Compound & Space group & Case & Theory & Theoretical band gap E$_g$ [eV] & expt. \\
\hline
K2LiAlH6 & Fm-3m & +1.6% biaxial strain in the (001) plane, other dimensions held & r2SCAN & 3.0 & - \\
cubic GaNaCs$_2$Br$_6$ & Fm-3m & - & TM & 1.8 & - \\
Ti3Ir2AuGa2Al & Amm2 & - & r2SCAN+SOC & 0.0 & - \\
half-Heusler ZrIrAs & F-43m & - & HSE06 & 1.2 & - \\
tetragonal Cd$_2$SiS$_4$ & I-42m & - & HSE06 & 3.2 & - \\
In2GaAl2N5 & R3m & - & HSE06 & 1.9 & - \\
tetragonal InCuSiS$_4$ & I-4 & - & HSE06 & 2.8 & - \\
tetragonal lanthanum oxide bromide (LaOBr) & P4/nmm & 1 GPa & optB88-vdW & 3.7 & LaOBr (P4/nmm) at ambient pressure: band gap 5.35 eV (powder, diffuse reflectance) \\
WCo3Al2 & P4/mmm & -0.75% biaxial strain in the (001) plane & HSE06 & 0.0 & - \\
cubic Zr$_3$Te & Pm-3n & - & HSEsol & 0.0 & - \\
rhombohedral zinc silicon diarsenide (ZnSiAs$_2$) & R3m & -1% equibiaxial strain in (11-20) & HSE06 & 0.0 & unstrained ZnSiAs2 (chalcopyrite, I-42d): band gap 1.7 eV (298 K) \\
chalcopyrite magnesium silicon diphosphide & - & 1 GPa & BEEF-vdW & 1.5 & MgSiP2 (chalcopyrite, I-42d) at ambient pressure: band gap 2.03 eV (298 K, pseudodirect, E perpendicular to c, photoconductivity) \\
tetragonal CoYGe & P4/nmm & - & HSE06 & 0.0 & CoYGe (Pnma): band gap 0 eV (a metal, no gap) \\
orthorhombic Al$_2$BaSe$_2$Te$_2$ & Cccm & - & LDA & 2.0 & - \\
cubic GaY$_3$N & Pm-3m & - & r2SCAN+SOC & 0.0 & - \\
monoclinic ThSe$_2$Cl$_2$ & C2/m & +3% equibiaxial strain in (001) & r2SCAN+D3(BJ) & 1.3 & - \\
Hg4ZnSeTe4 & R3m & - & N12 & 0.0 & - \\
A15 triniobium germanide & Pm-3n & +1.5% strain applied along the [001] axis & HISS+SOC & 0.0 & unstrained Nb3Ge (Pm-3n): band gap 0 eV (a metal, no gap) \\
rhombohedral Bi$_4$In$_4$HgSe & R3m & - & r2SCAN+SOC & 0.0 & - \\
tetragonal Al$_3$Fe$_4$Si & P4/mmm & - & HISS & 0.0 & - \\
orthorhombic ordered Zn$_{0.25}$Cd$_{0.75}$Te & Amm2 & - & r2SCAN & 1.4 & - \\
NbW3RuC5 & P3m1 & - & HSE06 & 0.0 & - \\
Fr2Tl2I3Br & Pm & -2% uniaxial strain along [001] & r2SCAN & 3.3 & - \\
orthorhombic Al$_4$P$_2$AsSb & Amm2 & - & MGGAC & 1.2 & - \\